## monoclinic tungsten pentafluoride (WF₅) in #15
r2SCAN+U+rVV10 results
width of the fully spin-polarized energy window below the VBM: 3.17 eV
onset of opposite-spin states above the bottom of the conduction band: 0.46 eV

## triclinic Rb₂NaNpF₆ in #2
DFT (r2SCAN) results
C45: 0.2 GPa
C46: -0.3 GPa
C56: 2.8 GPa

## monoclinic Ba₂Cu(AsO₄)₂ in #12
r2SCAN+U results
energy above hull (E_hull): 3 meV per atom
D_calc: 4.56 g/cm3

## cubic BaZn₃P₃ in #223
DFT (r2SCAN) results
volume-normalised absorption cross-section of a small spherical particle in water over 400–700 nm: 4.3 μm²/μm³
volume-normalised absorption cross-section of a small spherical particle in water over 700–1350 nm: 16 μm²/μm³

## tetragonal CaFeCuC in #129
DFT (r2SCAN) results
mean net atomic charge of Ca from Bader analysis: 1.35 e
mean net atomic charge of Fe from Bader analysis: 0.57 e
mean net atomic charge of Cu from Bader analysis: -0.56 e
mean net atomic charge of C from Bader analysis: -1.37 e

## tetragonal Y₅Mg₄Au in #123
DFT (r2SCAN) results
DOS at the Fermi level (SOC included): 0.76 per eV per atom

## Mg4Au5Sn in P4/mmm
DFT (r2SCAN) results
closest Mg–Au contact distance: 2.80 Å
closest Au–Sn contact distance: 3.06 Å

## tetragonal Cu₂Au₂Sn in #127
DFT (r2SCAN) results
occupation n_5p per Sn atom: 2.8
occupied Sn 5p band center relative to the Fermi level: -3.85 eV

## cubic NiAsP in #198
DFT (r2SCAN) results
average atomic basin volume of nickel from Bader analysis: 11.0 Å3
average atomic basin volume of arsenic from Bader analysis: 16.8 Å3
average atomic basin volume of phosphorus from Bader analysis: 16.0 Å3

## Ni2PtTe6 in C2/m
r2SCAN+rVV10 results
V_zz(Ni): -0.64 ×10²¹ V/m²
electric field gradient asymmetry η at the nickel nucleus: 0.92
absolute value of eQV_zz/h at the nickel nucleus: 2.50 MHz
max. NQR freq. (Ni): 1.42 MHz

## monoclinic La₃FeBr₃ in #11
r2SCAN+rVV10 results
enthalpy of formation: -1.31 eV atom⁻¹

## hexagonal Mg₂NiAl₃ in #194
DFT (r2SCAN) results
perceptual lightness L*: 86
a*: -1
CIELAB b* (+ yellow, − blue): 3
chroma C*: 3

## hexagonal Mg₅Ag₄ in #193
DFT (r2SCAN) results
perceptual lightness L*: 92
a*: 0.00
CIELAB b* (+ yellow, − blue): 2
chroma C*: 2

## monoclinic NaSrBeF₅ in #15
hybrid DFT (HSE06) results
theoretical energy gap: 8.57 eV

## orthorhombic FeCoNiPt in #47
DFT (r2SCAN) results
total magnetic moment per atom: 1.51 μ_B/atom
experimental value: FeCoNiPt (alloy, Fm-3m): saturation moment per atom = 1.452 μB (50 K, isothermal magnetization)

## C11H16Cl2CuN4 in P-1
r2SCAN+rVV10 shifted to the HSE06 gap results
photon energy at which the direct absorption coefficient reaches 1 μm⁻¹: 3.21 eV
theoretical offset of the absorption onset above the band gap: 0.01 eV
photon energy at which the direct absorption coefficient reaches 10 μm⁻¹: 5.27 eV
direct absorption coefficient at 589 nm: 0.00 per μm
ideal solar cell efficiency η (thickness L = 0.5 μm, direct absorption): 2.1 %